compound, symmetry, system, method, remark, result, measured
Ni2RhSb3Y3, #119, "(110) surface plane, no spin", r²SCAN, -, surface energy σ 1.2 J/m^2, -
CaGa2O4, #33, -, HSE06, -, calculated VBM–CBM gap 4.9 eV, -
MoO6W, #14, -, r2SCAN+rVV10, -, enthalpy of formation -2.2 eV/atom, -
As3Mg2PSi2, #5, -, G0W0 from r2SCAN (with r2SCAN's spin-orbit coupling added), -, calculated minimum direct band gap (G0W0+SOC) 2.11 eV; lowest direct bandgap relative to the fundamental bandgap (one-shot GW with spin-orbit interaction) 0.00 eV, -
isoferroplatinum (FePt3), -, -, r²SCAN, -, net spin moment 0.0 μ_B/atom, "Fe0.25Pt0.75 (alloy, Fm-3m): saturation moment per atom = 0.94 μB (4.2 K, magnetization)"
AlLuRh, #62, (101) surface plane, RPBE, "on (101), next to Al and Lu", activation barrier E_a for N2(ads) dissociation calculated with the RPBE functional 1.22 eV; RPBE activation energy for N2 dissociation from the gas phase 1.00 eV; N2 dissociation TS energy (RPBE) 1 eV, -
La2SbTe, #123, face: (0 0 1), r2SCAN+rVV10, -, mean specific surface energy of the Wulff polyhedron 0.65 J/m^2; proportion of the equilibrium particle surface occupied by the dominant facet type 67 %; ECS flatness 1; elongation of the Wulff polyhedron 1; equilibrium morphology sphericity 0.81; formation energy of a 5-nanometer particle -1.513 eV/atom, -
Ca2HfO6Zr, #146, -, r²SCAN, without LO-TO splitting, ω_max(Γ) 783 cm-1, -